1. GdNi5 [P6/mmm]: PBEsol formation energy -0.3 eV per atom [lab value: formation enthalpy = -165 kJ/mol (powder, direct synthesis calorimetry)]
2. Mg2Ni2Si3 [C2/m, No. 12]: PET-OMat-S (machine-learned potential) formation energy -0.3 eV per atom
3. Co2Cu [I4/mcm, No. 140]: MACE-MPA-0 (machine-learned potential) formation energy 0.4 eV per atom
4. Cd2Zn3S3Se2 [R3m]: r2SCAN (remark: doubtful: it includes the strain energy of another functional's geometry) formation energy -0.8 eV per atom
5. ordered Ba0.25Ca0.75Se [Imma, No. 74]: PBEsol formation energy -2.0 eV per atom
6. Li2CdSiS2Se2 [Pm, No. 6]: r2SCAN formation energy -1.1 eV per atom
7. Pb2AlBiO6 [Fm-3m, No. 225]: HSE06 formation energy -1.4 eV per atom
8. L12 FePd3 [Pm-3m, No. 221]: LAK formation energy -0.1 eV per atom [lab value: formation enthalpy = -63.99 kJ/mol (high-temperature direct synthesis calorimetry)]